DFT results

monoclinic Sn3SiO8 [P2] by PBEsol => lattice constant a 4.586 Å, lattice constant b 5.592 Å, lattice constant c 5.065 Å, density 6.552 g/cm³, mean distance to the nearest neighbour 1.901 Å, β of the conventional cell 91.87 °
rhombohedral NbLiO3 [R3c], uniaxial strain ∥ [1-100]: +0.5% by PBE => lattice constant a 5.203 Å, lattice constant c 13.99 Å, density 4.506 g/cm³, mean distance to the nearest neighbour 1.924 Å, shortest distance from O to its first shell of neighbours 1.881 Å, longest distance from O to its first shell of neighbours 2.274 Å [experiment: unstrained NbLiO3 (R3c): density 4.635 g/cm³ (single crystal, near-stoichiometric composition); unstrained NbLiO3 (trigonal, R3c): a = 5.148 Å (single crystal)]
trigonal Zn3Cd3S5Te [P3m1] by r²SCAN => lattice constant a 4.068 Å, lattice constant c 20.02 Å, density 4.755 g/cm³, mean distance to the nearest neighbour 2.412 Å
SnSSe [P2/m] by r2SCAN+D3(BJ) => lattice constant a 6.118 Å, lattice constant b 3.744 Å, lattice constant c 6.471 Å, density 5.148 g/cm³, mean distance to the nearest neighbour 2.622 Å, β of the conventional cell 90.74 °
rhombohedral NaLiClBr [R3m] by PBE => lattice constant a 3.953 Å, lattice constant c 19.57 Å, density 2.734 g/cm³, mean distance to the nearest neighbour 2.745 Å, shortest distance from Cl to its first shell of neighbours 2.706 Å, longest distance from Cl to its first shell of neighbours 2.817 Å
wurtzite InP [P63mc] by PBE => lattice constant a 4.207 Å, lattice constant c 6.901 Å, density 4.578 g/cm³, mean distance to the nearest neighbour 2.578 Å, shortest distance from In to another atom 2.578 Å [experiment: InP (P63mc): a = 4.142, c = 6.801 Å (nanostructure, X-ray diffraction); InP (zincblende, F-43m): density 4810 kg/m³ (298 K)]
orthorhombic NiCo7 [Pmm2], +0.75% (001) biaxial strain by r²SCAN => lattice constant a 4.031 Å, lattice constant b 4.986 Å, lattice constant c 4.253 Å, density 9.155 g/cm³, mean distance to the nearest neighbour 2.457 Å, shortest distance from Ni to its first shell of neighbours 2.463 Å
rhombohedral ZnCu [R-3m], +0.75% (0001) biaxial strain by PBEsol => lattice constant a 2.640 Å, lattice constant c 12.41 Å, density 8.574 g/cm³, mean distance to the nearest neighbour 2.570 Å, shortest distance from Zn to its first shell of neighbours 2.570 Å, longest distance from Zn to its first shell of neighbours 2.640 Å [experiment: unstrained ZnCu (zhanghengite, Pm-3m): density 8.32 g/cm³ (calculated from X-ray cell)]